Calculated properties

GGA-PBE gives orthorhombic Nb5C2N3 (Immm, orthorhombic) (under biaxial strain of +1.2% in the (001) plane) an electronic density of states near the Fermi level (within about 0.2 eV) of 0.429 states/eV per atom, a strain-induced change in total energy of 4.960 meV atom⁻¹ and a half-trace of the in-plane stress tensor (compression negative) of 6.156 GPa.

PET-OMAD-S (machine-learned potential) gives Cu3PS4 (Pmc21) a mean atomic volume of 17 Å³ per atom. When Cu3PS4 (Pmn21) is measured, the volume is 17.52 Å³/atom (diffraction).

r2SCAN+rVV10 predicts that FePd2Pt (Pmmm) has a net magnetization of 1.1 μB/atom.

PET-OMat-S (machine-learned potential) gives trigonal In2Ga4P3As3 (P3m1, trigonal) an elastic stiffness coefficient c44 of 29.05 GPa, a ν_VRH of 0.262, an empirically predicted hardness H_V of 5.114 GPa, a polycrystalline P-wave velocity of 4.714 km s⁻¹, a polycrystalline shear wave velocity of 2.676 km s⁻¹ and a θ_D^el of 306.3 K.

GGA-PBE gives rhombohedral CoNi4Si10 (R-3m, rhombohedral) (uniaxial strain ε = -1% along [0001]) an electronic density of states near the Fermi level (within about 0.4 eV) of 0.239 states/eV per atom, a strain-induced change in total energy of 0.927 meV atom⁻¹ and a σ (uniaxial, tension positive) of -2.326 GPa.

DFT-LDA predicts that monoclinic CdMnSe2 (Pm, monoclinic) (under biaxial strain of +1% in the (100) plane) (remark: doubtful) has a hole conductivity effective mass (directional harmonic mean) of 0.375 m₀.

PET-OMAD-S (machine-learned potential) predicts that hexagonal HfRhGe (P-62m, hexagonal) (under biaxial strain of +2.25% in the (0001) plane) has a mean atomic volume of 16 Å³ per atom.

GGA-PBEsol predicts that trigonal Sn3SeTe2 (P-3m1, trigonal) (under biaxial strain of +1.2% in the (0001) plane) has a strain-induced change in total energy of 1.778 meV atom⁻¹ and a half-trace of the in-plane stress tensor (compression negative) of 0.803 GPa.

GGA-PBEsol predicts that HfZr2SnO8 (Amm2) has a hole conductivity effective mass (directional harmonic mean) of 1.493 m₀.

r²SCAN gives hexagonal Mg4AsI5 (P-62m, hexagonal) a computed E_g of 1.7 eV.

GGA-PBEsol gives rhombohedral Nb3CP2 (R32, rhombohedral) an incompressibility of 215 GPa.

r²SCAN predicts that hexagonal YAgGe (P-62m, hexagonal) has a mean atomic volume of 21 Å³ per atom.